First-principles data

DFT (PBEsol) run on CuSn2 in Fm-3m finished: Wulff-shape surface energy Σγ_hkl A_hkl/ΣA_hkl = 0.616 J m-2, particle flatness (Wulff model) = 1, elongation of the equilibrium crystal habit = 1, Wulff shape sphericity Ψ = 0.97, energy of formation for a particle 5 nanometres in size = 0.110 eV per atom
r²SCAN+U run on Fe5Cr(PO4)6 in R3 finished: highest magnetic moment on any atom = 4.11 Bohr magnetons, saturation magnetic polarisation J_s = 0.05 T, energy of the lowest non-ferromagnetic order relative to the ferromagnetic state = -25 meV per magnetic atom
r²SCAN+U run on MgNiO2 in R-3m, neutral vacancy on the Ni sublattice finished: change in total cell magnetization due to one vacancy = 4 Bohr magnetons
DFT (r2SCAN) run on NiV9O15 in P-1 finished: V/N = 9.9 Å3/atom
r²SCAN+rVV10 run on KAc5Se8 in I-4 finished: total magnetic moment per atom = 0.00 μB/atom
r²SCAN, against HSE06's band edges run on Hf3O3N2 in Cmcm, Mn-on-Hf substitution finished: donor level below the CBM = 3.88 eV, defect acceptor level above the valence band edge = 1.41 eV, deepest defect level measured from the nearest band edge = 1.71 eV
DFT (r2SCAN) run on Nb11W5 in Pm-3m, (321) surface finished: surface energy γ = 2.85 J m-2
DFT (r2SCAN) run on TeSO5 in P-1 finished: shear elastic modulus = 23 GPa, elastic modulus = 58 GPa
hybrid DFT (HSE06) run on Ba6SnNb4O18 in R-3m finished: theoretical direct band gap = 4.76 eV
DFT (r2SCAN) run on Gd3Pd2Tl3 in P-62m finished: formation energy from the elements = -0.63 eV per atom
hybrid DFT (HSE06) run on ZrP2Se6 in R3 finished: theoretical band gap E_g = 2.27 eV
DFT (r2SCAN) run on ScNi3 in Pm-3m finished: incompressibility = 162 GPa
DFT (PBEsol) run on La2Zn5Al in Amm2 finished: shear elastic modulus = 42 GPa, elastic modulus = 104 GPa
r²SCAN+rVV10 run on Ge2AsTe3 in Immm finished: total magnetic moment per atom = 0.00 μB/atom
r²SCAN+rVV10 run on CdGaSbS in R3m finished: incompressibility = 58 GPa
DFT (r2SCAN) run on CaCu5-type YCu5, (0001)-oriented surface, slab: large finished: H2O adsorption energy using the regularized-restored SCAN (r²SCAN) functional = -0.92 eV, NH3 adsorption energy using the regularized-restored SCAN (r²SCAN) functional = -1.11 eV, r2SCAN adsorption energy difference (H2O minus NH3) = 0.186 eV
hybrid DFT (HSE06) run on Y2Ti2O5S2 in I4/mmm finished: theoretical direct band gap = 1.96 eV, theoretical E_g (with SOC) = 1.91 eV [lab value: band gap 1.9 eV (Ruddlesden-Popper type layered perovskite, tetragonal, powder, UV-vis diffuse reflectance spectroscopy)]
r²SCANh run on Pb16Ti7SiO32 in Cm finished: theoretical band gap E_g = 3.61 eV
r²SCAN+rVV10 run on HgCd4Ga2Se8 in I-4m2 finished: formation energy from the elements = -0.64 eV per atom
hybrid DFT (HSE06) run on PbSi3Te4 in Pm-3m finished: theoretical band gap E_g = 0.00 eV
DFT (r2SCAN) run on Ba2PbO4 in Pbam finished: total magnetic moment per atom = 0.00 μB/atom
HSE06 (on a learned potential's structures, which DFT didn't relax again where its forces were small, with any size correction from that potential's own relaxations, and in HSE06's lattice) run on rock-salt CaO in Fm-3m finished: HSE06 diffusion barrier for interstitial copper along the most favourable path = 0.13 eV
DFT (r2SCAN) run on Cu3V4O12 in Im-3 finished: total magnetic moment per atom = 0.05 μB/atom
HSE06+D3 run on Ag2GeTe2S in Cmc2_1 finished: formation energy from the elements = -0.09 eV per atom
r²SCAN+rVV10 run on CaAlBi in P4/nmm finished: V/N = 27.4 Å3/atom
HSE06 without dispersion (on r²SCAN+rVV10's structures) run on TiS2 in R-3m, scheme: MBD-FI, parts: layers finished: HSE06 interlayer binding energy without van der Waals correction = -2.1 meV Å⁻²
DFT (r2SCAN) run on TiVC in I-42d, interstitial Co finished: E_b of one added Co atom = -1.22 eV, volume change on inserting one Co atom = 7.4 Å³, ΔM_tot of the cell on adding one Co atom = 0.00 Bohr magnetons
hybrid DFT (HSE06) run on cubic perovskite LaAlO3 (remark: without LO-TO splitting) finished: highest optical phonon frequency at Γ = 671 cm⁻¹
hybrid DFT (HSE06) run on SmSb3Se6 in P2_1/m (remark: 4f levels left out) finished: theoretical band gap E_g = 1.06 eV
r²SCAN+rVV10 run on SrYF5 in C2/c finished: total magnetic moment per atom = 0.00 μB/atom
DFT (r2SCAN) run on AgCuZnSiTe4 in I-4 finished: V/N = 28.1 Å3/atom
DFT (r2SCAN) run on Cu2HgGeSeS3 in Cm, neutral vacancy on the Hg sublattice finished: change in total cell magnetization due to one vacancy = 0.00 Bohr magnetons